{"formula": "ordered Si0.5Ge0.5", "sg": "Cm", "case": "pressure: 3 GPa", "xc": "DFT-r2SCAN", "volume per atom [Å³/atom]": 20.7}
{"formula": "KRb2ScCl6", "sg": "R-3", "xc": "DFT-r2SCAN", "remark": "doubtful", "directionally averaged hole effective mass (harmonic mean) [m₀]": 5.817}
{"formula": "Ge2S3", "sg": "R-3", "xc": "rVV10", "volume per atom [Å³/atom]": 21.8}
{"formula": "LaAuGe", "sg": "P-6m2", "xc": "DFT-r2SCAN", "volume per atom [Å³/atom]": 24.1, "observed": "LaAuGe (P63mc): volume 23.45 Å³/atom (diffraction)"}
{"formula": "Zn6S2TeSe3", "sg": "P1", "case": "ε = +1.5% along [001], all other strain components zero", "xc": "DFT-PBEsol", "E_strain [meV/atom]": 1.715, "axial stress under uniaxial loading (tensile positive) [GPa]": 1.646}
{"formula": "zinc-blende MgSe", "sg": "F-43m", "case": "+3% biaxial strain in the (110) plane", "xc": "TASK", "theoretical minimum direct band gap [eV]": 4.695, "observed": "unstrained MgSe (zinc blende, F-43m): band gap 4.05 eV (300 K)"}
{"formula": "LaYTa2O8", "sg": "P2", "xc": "DFT-PBEsol", "electron effective mass m* [m₀]": 1.63}
{"formula": "Ti3IrGa5", "sg": "P-62m", "xc": "DFT-HSE06", "ΔH_f [eV/atom]": -0.55}
{"formula": "PbN3Cl", "sg": "P2_1/m", "case": "under uniaxial strain of +2.4% in the [001] direction", "xc": "DFT-PBEsol", "lowest Γ-point phonon frequency excluding acoustic modes (imaginary reported as negative) [cm⁻¹]": 33.01, "mean electronic dielectric constant ε_∞": 5.445, "directionally averaged long-wavelength refractive index": 2.333}
{"formula": "AlGaTe5", "sg": "I-4", "xc": "SCAN+rVV10", "ΔH_f [eV/atom]": -0.29}
{"formula": "Pb5Sn3", "sg": "R3m", "xc": "SevenNet-l3i5 (machine-learned potential)", "modulus of rigidity (Hill average) [GPa]": 2.58, "Hill-averaged Young's modulus [GPa]": 7.51, "C11 [GPa]": 30.21, "C12 [GPa]": 27.05, "C13 [GPa]": 29.12, "C33 [GPa]": 39.73}
{"formula": "Ni3Ge", "sg": "P6_3/mmc", "case": "ε = +2.4% along [1-100], all other strain components zero", "xc": "DFT-r2SCAN", "remark": "without LO-TO splitting", "highest optical phonon frequency at Γ [cm⁻¹]": 292}
{"formula": "Ni2Al", "sg": "I4/mmm", "xc": "DFT-PBEsol", "remark": "without LO-TO splitting", "highest optical phonon frequency at Γ [cm⁻¹]": 331}
{"formula": "wolframite-type ScNbO4", "case": "under uniaxial strain of -1% in the [001] direction", "xc": "MACE-MPA-0+D3(BJ) (machine-learned potential)", "volume per atom [Å³/atom]": 11.8}
{"formula": "ordered ZnSiP0.5As1.5", "sg": "C2", "case": "(001) plane strained biaxially by +3%, remaining dimensions unchanged", "xc": "DFT-PBEsol", "remark": "without LO-TO splitting", "highest optical phonon frequency at Γ [cm⁻¹]": 408}
{"formula": "AuSn2Sb", "sg": "C2/m", "xc": "HISS", "theoretical energy gap [eV]": 0.00}
{"formula": "CuAl7", "sg": "Pmmm", "case": "same cell size and shape as AgAl7", "xc": "HSE12s", "theoretical energy gap [eV]": 0.00}
{"formula": "MgPt5P", "sg": "P4/mmm", "xc": "r²SCAN+rVV10", "theoretical energy gap [eV]": 0.00}
{"formula": "FeSb2", "sg": "Pnnm", "xc": "DFT-r2SCAN", "a-axis lattice constant [Å]": 5.796, "cell length b [Å]": 6.509, "lattice constant c [Å]": 3.147, "ρ [g/cm3]": 8.374, "average nearest-neighbor distance [Å]": 2.562, "observed": "a = 5.825, b = 6.531, c = 3.195 Å (marcasite, X-ray diffraction, on the paper's own axes), density 8.27 g/cm³ (seinajokite, marcasite type)"}
{"formula": "IrRhPt4Al6", "sg": "I4/mmm", "xc": "DFT-PBEsol", "lowest Γ-point phonon frequency excluding acoustic modes (imaginary reported as negative) [cm⁻¹]": 34.95}
{"formula": "K3RbMgAs2", "sg": "R3m", "xc": "DFT-PBEsol", "volume per atom [Å³/atom]": 39.0}
{"formula": "tetragonal BiOI", "xc": "rev-vdW-DF2", "ΔH_f [eV/atom]": -1.23}
{"formula": "Ag4LaY", "sg": "F-43m", "xc": "mBEEF", "average DOS within approximately ±0.2 eV of the Fermi level [states/eV per atom]": 0.923}
{"formula": "KSeO2F", "sg": "P2_1/m", "case": "ε = +1.6% along [100], all other strain components zero", "xc": "GW (G0W0@r²SCAN)", "theoretical energy gap [eV]": 7.16}
{"formula": "YIn3N4", "sg": "P-43m", "xc": "DFT (LDA)", "n_e − n_o": 0.000}
{"formula": "CaYIrRh3", "sg": "R3m", "xc": "r²SCAN+SOC", "volume per atom [Å³/atom]": 17.6}
{"formula": "LiBeZrAu", "sg": "F-43m", "xc": "AM05+SOC", "remark": "doubtful", "directionally averaged hole effective mass (harmonic mean) [m₀]": 0.851}
{"formula": "TiCo4Cu3", "sg": "I4/mmm", "xc": "DFT-r2SCAN", "remark": "doubtful", "average DOS within approximately ±0.2 eV of the Fermi level [states/eV per atom]": 0.492, "DOS spin polarization near E_F [%]": -45.69, "modulus of rigidity (Hill average) [GPa]": 73.35, "Hill-averaged Young's modulus [GPa]": 192.6, "C11 [GPa]": 226.1, "C12 [GPa]": 181.7}
{"formula": "V8Ir", "sg": "I4/mmm", "xc": "DFT-r2SCAN", "a-axis lattice constant [Å]": 8.957, "lattice constant c [Å]": 2.969, "ρ [g/cm3]": 8.361, "average nearest-neighbor distance [Å]": 2.558}
{"formula": "BaLa2ZrO6", "sg": "R3", "xc": "DFT-PBEsol", "ΔH_f [eV/atom]": -3.31}
{"formula": "rutile GeO2", "sg": "P42/mnm", "xc": "SOGGA", "volume per atom [Å³/atom]": 9.4, "observed": "volume 9.20 Å³/atom (diffraction)"}
{"formula": "Ti5CuAl4", "sg": "P4/mmm", "xc": "PET-OMat-S (machine-learned potential)", "compression modulus [GPa]": 111}